In experiments on Al3GaN4 (alloy, P63mc), the band gap is 5.2 eV (film, doped, 295 K, photoluminescence). At the HSE06@PBE level, Al3GaN4 (space group Pm-3m) (pressure: 8 GPa) shows a calculated band gap Eg of 3.43 eV.

According to DFT (PBEsol), Zn4S3Se (space group P3m1) ((11-20) plane strained biaxially by +1%) has a strain perpendicular to the (11-20) plane of -0.815 %.

According to DFT (r2SCAN), AuIn2Sn2 (space group C2/c) (+3.6% uniaxial deformation along [001]) has a V/N of 25.3 Å³/atom.

According to DFT (PBEsol), YSc2InN4 (space group Pmm2) ((001) plane strained biaxially by +2%, remaining dimensions unchanged) has an average nearest-neighbor distance ⟨dNN⟩ of 2.290 Å, a shortest center-to-vertex distance in the Y coordination polyhedron of 2.364 Å and a first-shell Y bond distance (max.) of 2.405 Å.

At the PET-OMat-S (machine-learned potential) level, Ag5CuSn2 (space group Pm) (+1.12% shear deformation between [001] and [010]) shows a strain energy of 0.120 meV atom⁻¹ and a tangential stress of 0.193 GPa.

At the DFT (LDA) level, HfZr3Si4 (space group Pm) shows a V/N of 16.8 Å³/atom.

At the HSE06@PBE level, SnSi4Ge5 (space group I-4) (+0.8% uniaxial strain along [001]) shows a calculated band gap Eg of 1.01 eV.

In experiments on unstrained ZnSe (wurtzite, P63mc), the band gap is 2.83 eV (300 K, direct). At the HSE06@PBE level, wurtzite ZnSe (space group P63mc) ((0001) plane strained biaxially by +0.75%) shows a calculated band gap Eg of 2.39 eV.

According to LDA (VWN), LiIr (space group P-6m2) (+6.75% shear deformation between [0001] and [11-20]) has a density of states N(E) averaged over approximately EF ± 0.2 eV of 0.631 states/eV per atom.

Experiment gives SnTe (Fm-3m) a = 6.302 Å (NaCl type, 300 K, Te-saturated) and a density of 6.45 g/cm³ (298 K). According to DFT (PBEsol), rock-salt SnTe has a unit-cell edge length a of 6.285 Å, a density of 6.590 g/cm3 and an average nearest-neighbor distance ⟨dNN⟩ of 3.142 Å.

According to PBE+D3(BJ), W3S5Se (space group Cm) ((001) plane strained biaxially by +3%, remaining dimensions unchanged) has a strain energy of 27.70 meV atom⁻¹ and an avg. in-plane stress (+ = tension) of 7.811 GPa.

When ZnGeN2 (Pna21) is measured, the band gap is 3.2 eV. At the hybrid DFT (HSE06) level, ZnGeN2 (space group P3m1) shows a calculated band gap Eg of 0.46 eV.

At the DFT (PBE) level, CdSc2O4 (space group Fd-3m) shows a V/N of 13.4 Å³/atom.

According to DFT (PBE), BaCaTi2O6 (space group P4/mmm) (at 4 GPa) has a V/N of 12.1 Å³/atom.

According to DFT (PBEsol), P2Se5 (space group Fdd2) (+2.4% biaxial strain in the (100) plane, other dimensions held) has a hole effective mass mh* harmonically averaged over directions of 0.698 m0, a strain energy of 1.005 meV atom⁻¹ and an avg. in-plane stress (+ = tension) of 0.487 GPa.

According to DFT (PBE), a sheet of Sb4SeTe5 (in-plane strain: +2%, biaxial) has a minimum optical phonon frequency ω_min at the Γ point (imaginary modes negative) of 34.46 cm⁻¹.

At the MACE-MPA-0 (machine-learned potential) level, SnGeSi2O8 (space group C2) ((010) plane strained biaxially by +1%) shows a strain energy of 0.480 meV atom⁻¹ and an avg. in-plane stress (+ = tension) of 0.464 GPa.

At the HSEsol level, a sheet of Bi5SbTe9 (+0.5% biaxial strain in its plane) shows a conduction band minimum below the vacuum level of 4.47 eV.

According to DFT (r2SCAN), In2GaAlSb4 (space group P-4m2) (+1% uniaxial deformation along [001]) has a calculated band gap Eg of 0.39 eV.

According to PBE+U, CrVO3 (space group R32) (-1% biaxial strain in the (0001) plane) (remark: doubtful: the run may have ended in a false, metastable or unconverged electronic or spin state) has a maximum site-projected spin moment of 2.769 Bohr magnetons.

According to GFN1-xTB (tight binding), CSi3 (space group Cmcm) has a Hill shear modulus of 68.92 GPa, an E_Hill of 175.8 GPa, a Poisson's ratio νH in the Hill approximation of 0.276, a theoretical Vickers hardness (Hv, empirical model) of 10.41 GPa, a polycrystalline longitudinal sound velocity of 9.474 km/s and a shear sound speed (polycrystalline) of 5.274 km/s.

According to DFT (r2SCAN), L12 FeAu3 (remark: not the ground state) has a minimum optical phonon frequency ω_min at the Γ point (imaginary modes negative) of 67.90 cm⁻¹.

At the DFT (PBE) level, IrPtPd2Si4 (space group Pm) shows a heat of formation of -0.64 eV per atom.

According to DFT (PBEsol), PtNi3Ge4 (space group Pm) has a heat of formation of -0.40 eV per atom.

In experiments on FeCu (alloy, Fm-3m), the formation enthalpy is 0.1347 eV/atom (DSC heat of decomposition into Fe and Cu). According to PET-OMat-S (machine-learned potential), FeCu (space group R-3m) has a heat of formation of 0.16 eV per atom.

At the DFT (PBEsol) level, Ge5Si9 (space group R3m) ((10-10) plane strained biaxially by +0.5%) shows a lattice parameter c of 67.09 Å, a density of 3.466 g/cm3, an average nearest-neighbor distance ⟨dNN⟩ of 2.378 Å, a shortest center-to-vertex distance in the Ge coordination polyhedron of 2.392 Å, a first-shell Ge bond distance (max.) of 2.458 Å and a strain perpendicular to the (10-10) plane of -0.249 %.

In experiments on LiBr (NaCl structure, Fm-3m), the band gap is 7.6 eV. According to GW (G₀W₀@PBEsol), wurtzite LiBr (space group P63mc) has a calculated min. direct gap of 7.483 eV.

At the DFT (PBEsol) level, TiMoN (space group P3m1) (using the TiMoC cell parameters) shows an average nearest-neighbor distance ⟨dNN⟩ of 2.079 Å and a mean N-site bond distance (CN = 6) of 2.088 Å.

According to DFT (PBE), PbZrO3 (space group Amm2) (-0.8% uniaxial deformation along [100]) has a calculated band gap Eg of 2.66 eV.

Experiment gives Sn3N4 (γ, spinel, Fd-3m) a shear modulus of 64 GPa (nanoindentation). At the PET-OMat-S (machine-learned potential) level, β-Sn3N4 shows a Hill shear modulus of 30.44 GPa, an E_Hill of 83.61 GPa, an elastic constant C11 of 149.0 GPa, an elastic constant C12 of 98.80 GPa, an elastic constant C13 of 65.03 GPa and an elastic constant C33 of 241.2 GPa.

According to DFT (PBEsol), BaSrZrSnO6 (space group F-43m) has a unit-cell edge length a of 8.258 Å, a density of 6.261 g/cm3 and an average nearest-neighbor distance ⟨dNN⟩ of 2.231 Å.

When PbSe (Fm-3m) is measured, the shear modulus is 25.3 GPa (300 K, ultrasonic pulse-echo), the Young's modulus is 64.8 GPa, the C11 is 117.8 GPa (cubic, single crystal, 298 K), the C12 is 19 GPa (cubic) and the C44 is 16.42 GPa (rock salt, 195.8 K). According to DFT (r2SCAN), rock-salt PbSe has a Hill shear modulus of 30.52 GPa, an E_Hill of 76.99 GPa, an elastic constant C11 of 134.0 GPa, an elastic constant C12 of 13.60 GPa and an elastic constant C44 of 18.66 GPa.